[optB86b-vdW] GdPd (space group Cmcm, no. 63) (remark: in its own antiferromagnetic order): net magnetic moment μ = 0.0 μB per atom
[DFT-r2SCAN] Cr5B3 (space group I4/mcm, no. 140): net magnetic moment μ = 0.0 μB per atom
[DFT-HSE06] mullite-type Bi2Fe4O9 (remark: in its own antiferromagnetic order): net magnetic moment μ = 0.0 μB per atom
[optB88-vdW] L12 LuPt3: net magnetic moment μ = 0.0 μB per atom
[BLYP] IrSi3 (space group P63mc): net magnetic moment μ = 0.0 μB per atom
[HSE06+D3] Tb3Fe5O12 (space group Ia-3d) (remark: 4f moments left out): net magnetic moment μ = 0.2 μB per atom; vs experiment: saturation moment per atom = 0.91 μB (garnet, saturation moment at 0 K)
[revPBE+D3] NbFeSb (space group F-43m): net magnetic moment μ = 0.0 μB per atom
[DFT-PBEsol] titanium beryllide (TiBe12) (space group I4/mmm, no. 139): net magnetic moment μ = 0.0 μB per atom
[DFT-HSE06] GaNb4S8 (space group F-43m, no. 216): net magnetic moment μ = 0.0 μB per atom
[r²SCANh] Ru2VSi (space group Fm-3m, no. 225) (remark: in its own antiferromagnetic order): net magnetic moment μ = 0.0 μB per atom
[optB88-vdW] C15 LuFe2: net magnetic moment μ = 1.0 μB per atom; vs experiment: saturation moment per atom = 0.99 μB (4.2 K, saturation magnetization)
[HSE06+D3] cobalt monoboride (CoB) (space group Pnma, no. 62): net magnetic moment μ = 0.0 μB per atom
[DFT-r2SCAN] Mo5Ge3 (space group P63/mcm): net magnetic moment μ = 0.1 μB per atom
[r²SCANh] barium iridate (BaIrO3) (space group Pm-3m, no. 221): net magnetic moment μ = 0.2 μB per atom; vs experiment: BaIrO3 (9-layer polytype, C2/m): saturation moment per atom = 0.006 μB (5 K, magnetisation)
[LAK] B20 FeGe (space group P213) (remark: in its own antiferromagnetic order): net magnetic moment μ = 0.0 μB per atom; vs experiment: saturation moment per atom = 0.5 μB (B20, bulk, field-saturated helimagnet)
[DFT-r2SCAN] A15 Nb3Pb: net magnetic moment μ = 0.1 μB per atom
[BLYP] Fe2Ge3 (space group P-4c2): net magnetic moment μ = 0.0 μB per atom
[vdW-DF-cx] C15 ZrCo2: net magnetic moment μ = 0.0 μB per atom
[rev-vdW-DF2] rock-salt vanadium nitride (space group Fm-3m, no. 225): net magnetic moment μ = 0.0 μB per atom
[optB86b-vdW] half-Heusler TiCoSn: net magnetic moment μ = 0.0 μB per atom; vs experiment: saturation moment per atom = 0.119 μB (C1_b half-Heusler)
[BLYP] PbTaSe2 (space group P-6m2, no. 187): net magnetic moment μ = 0.0 μB per atom
[LAK] Sc3CrO6 (space group R-3): net magnetic moment μ = 0.3 μB per atom
[PBE+D3] ytterbium phosphide (YbP) (space group Fm-3m, no. 225): net magnetic moment μ = 0.0 μB per atom
[rev-vdW-DF2] tongbaite (chrome carbide): net magnetic moment μ = 0.0 μB per atom